Task: estimate the PBEsol result for PtIrNb2Ca (Fmm2).
Answer: volume 21 Å³ per atom

Task: estimate the PET-OMat-S (machine-learned potential) result for VInMgCl6 (P312).
Answer: volume 28 Å³ per atom

Task: estimate the r2SCAN result for RuCaSrH6 (F-43m).
Answer: volume 11 Å³ per atom

Task: estimate the GFN1-xTB (tight binding) result for B10N8AsP (C222).
Answer: volume 7 Å³ per atom

Task: estimate the SevenNet-l3i5 (machine-learned potential) result for Sr8RuIrO12 (R-3).
Answer: volume 15 Å³ per atom

Q: What does PET-OMAD-S (machine-learned potential) give for V4N3 (I4/mmm)?
A: The volume is 9 Å³ per atom.

Task: estimate the PBEsol result for NiHf2 (I4/mcm).
Answer: volume 17 Å³ per atom
In the lab, NiHf2 (I4/mcm) shows a volume of 17.95 Å³/atom (diffraction).

Q: What does r²SCAN+D3(BJ)-ATM give for CuPdSc (Cmcm)?
A: The volume is 16 Å³ per atom.

Task: estimate the PET-OMat-S (machine-learned potential) result for In3Ag3LiBa2Ge (P-4m2) (remark: doubtful: it relaxed to a cell whose proportions differ from the given one's by over 8%).
Answer: volume 27 Å³ per atom

Task: estimate the PET-OMat-S (machine-learned potential) result for RhBa3C3N3 (P6_3/m).
Answer: volume 22 Å³ per atom

Q: What does r2SCAN give for PdRuTi4 (P4/mmm)?
A: The volume is 16 Å³ per atom.

Q: What does BEEF-vdW give for Hf2Y4As5P (Cm)?
A: The volume is 23 Å³ per atom.

Q: What does PBEsol give for MnNiSe3 (R-3)?
A: The volume is 17 Å³ per atom.

Q: What does PBEsol give for BiInMg2 (Pmmn)?
A: The volume is 25 Å³ per atom.

Task: estimate the PBEsol result for Ga4Cu16ScGd3 (P-43m).
Answer: volume 14 Å³ per atom

Task: estimate the rVV10 result for Au3Te6Br2Cl (P1).
Answer: volume 31 Å³ per atom

Q: What does GFN1-xTB (tight binding) give for W3Se3S2Te (Cm) (remark: doubtful: it relaxed to a cell whose proportions differ from the given one's by over 8%)?
A: The volume is 18 Å³ per atom.

Q: What does r2SCAN give for In4SbTe3 (I4/mmm)?
A: The volume is 30 Å³ per atom.

Task: estimate the PET-OMAD-S (machine-learned potential) result for Ti2HfN2 (Immm).
Answer: volume 12 Å³ per atom

Task: estimate the r2SCAN result for Ba2PtSi (R3m).
Answer: volume 37 Å³ per atom

Q: What does r2SCAN give for Cs2AgAuBr3Cl3 (Fmm2)?
A: The volume is 32 Å³ per atom.

Q: What does PBEsol give for CoPd2K2S4 (Fmmm)?
A: The volume is 22 Å³ per atom.

Task: estimate the r2SCAN result for AuW3 (Fm-3m).
Answer: volume 16 Å³ per atom

Q: What does PET-OMat-S (machine-learned potential) give for VSc3O6 (R3)?
A: The volume is 12 Å³ per atom.

Q: What does N12 give for PtCs2F4BrCl (I4mm)?
A: The volume is 25 Å³ per atom.

Task: estimate the PBEsol result for Al3TiRh6Ir6 (Fmm2).
Answer: volume 14 Å³ per atom

Q: What does HSE06 give for Nb5TiGe2 (Amm2)?
A: The volume is 17 Å³ per atom.

Task: estimate the r2SCAN result for CuCaBaN (Cmcm).
Answer: volume 23 Å³ per atom

Q: What does PET-MAD-S 1.6 (machine-learned potential) give for GaTi6N (R-3)?
A: The volume is 15 Å³ per atom.

Task: estimate the HSE06 result for MnIr4 (I4/m) (remark: not the ground state).
Answer: volume 14 Å³ per atom

Q: What does PBEsol give for HfZrPd2Cu2In2 (P-4m2)?
A: The volume is 17 Å³ per atom.

Task: estimate the PBEsol result for CaCu4SbAs (Cmmm).
Answer: volume 16 Å³ per atom